Simulation summary

Li5CuSe3 (Imm2, orthorhombic) | DFT-HSE06 | cell volume per atom: 17.3 Å³ per atom
LaFeO3 (R-3, rhombohedral) | r2SCAN+U | cell volume per atom: 13.4 Å³ per atom; vs observed: LaFeO3 (Pnma): volume 12.11 Å³/atom (diffraction)
LiRuSe2 (Cm, monoclinic) | DFT-r2SCAN | cell volume per atom: 19.6 Å³ per atom
NaScW2O8 (C2/c, monoclinic) | DFT-r2SCAN | cell volume per atom: 12.0 Å³ per atom
K2HgCoO4 (C2) | r2SCAN+U | cell volume per atom: 16.7 Å³ per atom
NaLiGeS3 (Cc, monoclinic) | r2SCAN+rVV10 | cell volume per atom: 22.1 Å³ per atom
V3Fe (Pm-3n, cubic), no spin | DFT-r2SCAN | cell volume per atom: 12.3 Å³ per atom
Cd3MnTe4 (I-42m, tetragonal) | r2SCAN+rVV10 | cell volume per atom: 33.7 Å³ per atom